{"compound": "cubic VSrO3", "system": "+1.2% biaxial strain in the (110) plane", "method": "GGA-PBEsol", "cell volume per atom [Å^3/atom]": 11, "measured": "unstrained VSrO3 (Pm-3m): volume = 11.32 Å³/atom (diffraction)"}